At the r²SCAN level, ordered Mg0.25Cd0.75Cl2 (space group R-3m) shows a computed minimum direct energy gap of 4.39 eV.

According to HSE, NaLaPo2 (space group R-3m) has a computed minimum direct energy gap of 2.61 eV.

According to HSE, matlockite-type calcium hydride chloride has a computed minimum direct energy gap of 4.97 eV.

At the GGA-PBEsol level, Cs2Zn3S4 (space group Ibam) shows a computed minimum direct energy gap of 2.83 eV.

At the HSE level, lead bismuth oxyiodide (PbBiO2I) (space group I4mm) shows a computed minimum direct energy gap of 3.03 eV.

At the HSE level, KTl3UO5 (space group Cm) shows a computed minimum direct energy gap of 3.02 eV.

According to HSE, YRhTe (space group F-43m) has a computed minimum direct energy gap of 0.96 eV.

According to PBE0, ZnPtF6 (space group R-3) has a computed minimum direct energy gap of 5.11 eV and a volumetric mass density of 5.97 g/cc. As measured, ZnPtF6 (R-3) has a density of 6.31 g/cm³ (LiSbF6 type, powder).

At the HSE06+D3 level, cadmium dibromide (CdBr2) (space group R-3m) shows a computed minimum direct energy gap of 4.09 eV and a volumetric mass density of 5.37 g/cc. In the lab, CdBr2 (hexagonal) shows a density of 5.19 g/cm³ (298 K).

According to HSE, KGeSiH (space group P3m1) has a computed minimum direct energy gap of 2.34 eV.

According to HSE06+D3, LaBi2O4I (space group P4/mmm) has a computed minimum direct energy gap of 2.71 eV, a volumetric mass density of 8.38 g/cc and an E_hull (compound itself excluded from the hull) of -79 meV atom⁻¹.

According to HSE, CsAs4O6I (space group P6/mmm) has a computed minimum direct energy gap of 4.20 eV.

According to HSE, Na3AlO3 (space group C2/m) has a computed minimum direct energy gap of 4.75 eV.

According to HSE, Pb3Cu2Si2S8 (space group C2) has a computed minimum direct energy gap of 2.28 eV.

At the r2SCAN+U level, Sr2CoTaO6 (space group Fm-3m) shows a computed minimum direct energy gap of 2.59 eV.

According to HSE, Bi(IO3)2Cl (space group P-3) has a computed minimum direct energy gap of 3.68 eV.

At the HSE level, SrCeN2 (space group R-3m) shows a computed minimum direct energy gap of 2.05 eV and a volumetric mass density of 6.32 g/cc.

At the r²SCAN level, ThZnPN (space group R-3m) shows a computed minimum direct energy gap of 1.43 eV.

At the r²SCAN level, SrZrF6 (space group R-3m) shows a computed minimum direct energy gap of 7.09 eV.

At the HSE level, cubic perovskite caesium calcium chloride (space group Pm-3m) shows a computed minimum direct energy gap of 7.07 eV.

According to HSE, SrSn3S4 (space group Cmc2_1) has a computed minimum direct energy gap of 1.53 eV.

According to HSE, gallium oxide bromide (GaOBr) (space group Pca2_1) has a computed minimum direct energy gap of 3.30 eV.

At the HSE level, Cu2Zn4Si2O9 (space group Cmc2_1) shows a computed minimum direct energy gap of 2.54 eV.

At the HSE level, NaLuS2 (space group R-3m) shows a computed minimum direct energy gap of 4.34 eV.

According to HSE, HgU2O7 (space group C2/m) has a computed minimum direct energy gap of 3.29 eV.

At the HSE06+D3 level, Cd2Ga2S5 (space group C2) shows a computed minimum direct energy gap of 2.97 eV, a volumetric mass density of 4.31 g/cc and an E_hull (compound itself excluded from the hull) of 20 meV atom⁻¹.

At the HSE level, tetragonal germanium disulphide (space group I-42d) shows a computed minimum direct energy gap of 3.84 eV.

At the r2SCAN+rVV10 level, monoclinic sodium yttrium chloride (space group P2_1/c) shows a computed minimum direct energy gap of 5.74 eV.

According to HSE06+D3, CuBe2AlTe4 (space group I-42m) has a computed minimum direct energy gap of 2.37 eV, a volumetric mass density of 5.41 g/cc and an E_hull (compound itself excluded from the hull) of 21 meV atom⁻¹.

At the HSE level, TlTaS3 (space group Pnma) shows a computed minimum direct energy gap of 1.12 eV. In the lab, TlTaS3 (Pnma) shows a band gap of 0.78 eV (chain structure of edge-sharing double octahedra, powder, optical measurement).

At the HSE level, ThO(TeO3) (space group P2_1/c) shows a computed minimum direct energy gap of 5.24 eV.

According to HSE06+D3, CdAl2PoTe3 (space group P1) has a computed minimum direct energy gap of 2.38 eV, a volumetric mass density of 5.74 g/cc and an E_hull (compound itself excluded from the hull) of 1 meV atom⁻¹.